Computed values

Task: estimate the SevenNet-l3i5 (machine-learned potential) result for Eu4Sb2O (I4/mmm, tetragonal).
Answer: average volume per atom 28.8 Å³ per atom

Task: estimate the HSE12 result for IrPt5 (C2/m, monoclinic) (at a pressure of 16 GPa).
Answer: density of states within about 0.2 eV of the Fermi energy 0.816 states/eV per atom

Task: estimate the SevenNet-0 (machine-learned potential) result for Rb2Li2SeTe (P4mm).
Answer: average volume per atom 29.9 Å³ per atom

Task: estimate the PET-MAD-S 1.6 (machine-learned potential) result for Ta2O5 (Pbam, orthorhombic).
Answer: average volume per atom 17.7 Å³ per atom
Measurements on Ta2O5 (Pmmm) find a volume of 12.73 Å³/atom (diffraction).

Task: estimate the HSE06 result for Sn2As2Se5 (P-3m1, trigonal) (P-3m1-ordered, unlike-pair fraction 29%).
Answer: calculated band gap Eg 0.33 eV

Q: What does r²SCAN+D3(BJ) give for C4Cl6Ge2O4Ru (P2_1/c, monoclinic) (at a pressure of 4 GPa) (remark: doubtful)?
A: The directionally averaged hole effective mass (harmonic mean) is 3.123 m_e.

Q: What does PBEsol give for V2InO6 (C2/m, monoclinic) ((001) biaxial strain, ε = +0.75%)?
A: The density of states within about 0.2 eV of the Fermi energy is 0.377 states/eV per atom, the spin polarization near the Fermi level is 89.16 %, the maximum site-projected spin moment is 0.501 μB, the strain energy is 1.017 meV atom⁻¹ and the average in-plane stress (tensile positive) is 2.195 GPa.

Task: estimate the PBEsol+DMFT result for 3R-NbS2 (R3m, rhombohedral) (+1% strain applied along the [11-20] axis).
Answer: largest long-lived d-shell local moment in the paramagnetic state 0.247 μB, max. instantaneous d moment 1.691 μB and mass enhancement m*/m 1.184